First-principles data

Task: estimate the hybrid DFT (HSE06) result for NbF5 in C2/m (remark: it relaxed far from the starting structure).
Answer: volume 19.1 Å³ per atom
As measured, it has a volume of 14.72 Å³/atom (diffraction).

Q: What does RPBE give for GdIn3 in Pm-3m?
A: The volume is 26.6 Å³ per atom.

Q: What does SCAN give for zinc chromite (ZnCr2O4) in Fd-3m?
A: The volume is 10.2 Å³ per atom.
In the lab, ZnCr2O4 (Fd-3m) shows a volume of 10.32 Å³/atom (298 K, diffraction).

Task: estimate the hybrid DFT (HSE06) result for thorium(IV) nitride (Th3N4) in R-3m.
Answer: volume 16.8 Å³ per atom
In the lab, Th3N4 (R-3m) shows a volume of 16.96 Å³/atom (diffraction).

Q: What does r²SCAN0 give for MgCr2O4 in Fd-3m?
A: The volume is 10.2 Å³ per atom.
In the lab, MgCr2O4 (Fd-3m) shows a volume of 10.33 Å³/atom (diffraction).

Task: estimate the PET-MAD (a learned potential that was trained on r²SCAN), at its own relaxed structure and not DFT's result for Lu5In3 in P63/mcm.
Answer: volume 26.4 Å³ per atom

Q: What does vdW-DF-cx give for CsNbB2O6 in Pmn2_1?
A: The volume is 14.7 Å³ per atom.
Experimentally, it has a volume of 14.58 Å³/atom (diffraction).

Q: What does HSE06+D3 give for rock-salt europium selenide in Fm-3m?
A: The volume is 28.2 Å³ per atom.
In experiments on EuSe (Fm-3m), the volume is 29.66 Å³/atom (diffraction).

Q: What does DFT (r2SCAN) give for zinc-blende beryllium sulfide in F-43m?
A: The volume is 14.4 Å³ per atom.

Task: estimate the rVV10 result for CaI2 in P-3m1.
Answer: volume 40.2 Å³ per atom

Task: estimate the DFT-LDA result for chalcopyrite lithium gallium telluride.
Answer: volume 28.1 Å³ per atom

Q: What does revPBE+D3 give for catangasite (CTGS)?
A: The volume is 12.5 Å³ per atom.
When it is measured, the volume is 12.35 Å³/atom (diffraction).

Task: estimate the vdW-DF-cx result for sulvanite (Cu3VS4).
Answer: volume 18.9 Å³ per atom
Measurements on Cu3VS4 (P-43m) find a volume of 19.59 Å³/atom (diffraction).

Task: estimate the optB88-vdW result for dicalcium cuprate (Ca2CuO3) in Immm.
Answer: volume 12.5 Å³ per atom
As measured, it has a volume of 12.56 Å³/atom (diffraction).

Q: What does DFT-LDA give for Ca(OH)2 in P-3m1?
A: The volume is 9.8 Å³ per atom.
When it is measured, the volume is 10.96 Å³/atom (diffraction).

Q: What does DFT (PBE) give for C15 ZrCo2?
A: The volume is 13.7 Å³ per atom.
Experimentally, it has a volume of 13.89 Å³/atom (diffraction).

Task: estimate the revPBE result for mullite-type Bi2Ga4O9.
Answer: volume 14.0 Å³ per atom
In the lab, it shows a volume of 12.65 Å³/atom (293 K, diffraction).

Task: estimate the r²SCAN0 result for Ba2GaSe4 in P2_1/c.
Answer: volume 30.9 Å³ per atom

Task: estimate the BEEF-vdW result for tetragonal cerium dicarbide.
Answer: volume 15.8 Å³ per atom
When it is measured, the volume is 16.21 Å³/atom (diffraction).

Task: estimate the r²SCAN-L result for cobalt monoboride (CoB) in Pnma.
Answer: volume 7.7 Å³ per atom
In experiments on it, the volume is 7.86 Å³/atom (diffraction).

Q: What does revPBE give for sodium sulfite (Na2SO3) in P-3?
A: The volume is 14.7 Å³ per atom.
When it is measured, the volume is 13.10 Å³/atom (diffraction).

Task: estimate the PBE+D3 result for Co3S4 in Fd-3m (remark: D3 may have made this false).
Answer: volume 13.9 Å³ per atom
In experiments on it, the volume is 14.91 Å³/atom (diffraction).

Q: What does r²SCAN, at 300 K with vibrations give for fluorapatite (calcium fluoride phosphate)?
A: The volume is 12.6 Å³ per atom.
Experiment gives it a volume of 12.51 Å³/atom (diffraction).

Q: What does B3LYP give for natrotantite (Na2Ta4O11)?
A: The volume is 12.3 Å³ per atom.
Experiment gives Na2Ta4O11 (R-3c) a volume of 11.99 Å³/atom (diffraction).

Q: What does PBE0 give for D024 ZrPd3 in P63/mmc?
A: The volume is 15.9 Å³ per atom.
Experiment gives ZrPd3 (P63/mmc) a volume of 15.74 Å³/atom (diffraction).

Q: What does B3LYP give for rock-salt calcium selenide?
A: The volume is 27.1 Å³ per atom.

Task: estimate the DFT (r2SCAN) result for Rh2Si in Pnma.
Answer: volume 13.2 Å³ per atom

Task: estimate the MACE-MPA-0 (a learned potential that was trained on PBE), at its own relaxed structure and not DFT's result for C15 ScAl2 in Fd-3m.
Answer: volume 18.3 Å³ per atom

Q: What does HSEsol give for lanthanum tritelluride (LaTe3) in Cmcm?
A: The volume is 31.5 Å³ per atom.

Q: What does DFT (PBEsol) give for half-Heusler HfCoSb in F-43m?
A: The volume is 17.9 Å³ per atom.

Q: What does DFT (PBEsol) give for In4(P2S6)3 in P2_1/c?
A: The volume is 22.7 Å³ per atom.
Measurements on it find a volume of 22.39 Å³/atom (diffraction).

Task: estimate the optB88-vdW result for PdIn in Pm-3m.
Answer: volume 18.0 Å³ per atom